First-principles data

With r²SCAN+U+rVV10, we obtain for Fe1 I6 Li1 Ti1 [C2] a calculated band gap of 1.66 eV.
Calculations on PdI2Br [C2/c] with r²SCAN+rVV10 yield a calculated band gap of 0.00 eV.
Calculations on C3 Li4 Nb2 Sc2 [P-3m1] with r2SCAN yield a calculated band gap of 0.00 eV.
With HSE06, we obtain for Ag1 Cl6 Co1 Rb2 [Fm-3m] a calculated band gap of 2.13 eV.
Calculations on Ba2HgAs2 [Cmc21] with HSE06 yield a calculated band gap of 0.64 eV.
Calculations on Al3 B2 O20 P5 [P1] with r2SCAN yield a calculated band gap of 6.98 eV.
Calculations on cobalt tetrafluoride [P2/c] with r²SCAN+U yield a calculated band gap of 1.32 eV.
Calculations on La2Mn2I [P4/mbm] with PBE yield a calculated band gap of 0.00 eV.
Calculations on Li3VO4 [Cmcm] with r2SCAN yield a calculated band gap of 4.37 eV. In the lab, Li3VO4 (Pmn21) shows an optical gap of 3.87 eV (single crystal, UV-visible transmission edge).
With an optimally tuned hybrid with spin-orbit coupling, we obtain for Ge1 Hg2 Se4 [I-4] a calculated band gap of 1.31 eV. When it is measured, the band gap is 1.17 eV (low-temperature tetragonal).
With r2SCAN, we obtain for Al2 In1 Na1 Se4 [I422] a calculated band gap of 2.05 eV.
With HSE06, we obtain for Br4 O2 Rb6 [C2/c] a calculated band gap of 3.06 eV.
Calculations on alpha-silver(II) fluoride with r2SCAN yield a calculated band gap of 0.74 eV. In the lab, it shows a band gap of 2.2 eV (alpha-AgF2, ceramic, spectroscopic ellipsometry).
With an optimally tuned hybrid with spin-orbit coupling, we obtain for BaSrAu4O4 [I-4m2] a calculated band gap of 2.25 eV.
Calculations on potassium triselenide [Cmc2_1] with HSE06 yield a calculated band gap of 1.51 eV.
Calculations on Ag1 Au2 F6 Lu1 [P-1] with HSE06 yield a calculated band gap of 2.44 eV.
Calculations on Ce1 Li2 P2 [P-3m1] with HSE06 yield a calculated band gap of 1.47 eV.
Calculations on chalcopyrite CuInS2 [I-42d] with HSE06 yield a calculated band gap of 1.20 eV. Experiment gives CuInS2 (I-42d) a band gap of 1.5 eV (chalcopyrite, 298 K).
With HSE06, we obtain for Cl3 Hg1 Tl1 [Pnma] a calculated band gap of 3.76 eV. As measured, it has a band gap of 2.74 eV (single crystal, 292 K, optical absorption edge).
Calculations on As1 Cr2 Li1 O6 [R3] with r²SCAN+U yield a calculated band gap of 2.82 eV.
With r²SCAN+rVV10, we obtain for Ba1 Ni3 O6 [P-31m] a calculated band gap of 0.70 eV.
With DD-r²SCANH, we obtain for lithium calcium silicate [I-42m] a calculated band gap of 9.26 eV.
Calculations on Cl6 Li2 Sn1 [P-31c] with HSE06 yield a calculated band gap of 4.19 eV.
Calculations on CrSiN2 [I-42d] with r²SCAN+rVV10 yield a calculated band gap of 0.46 eV.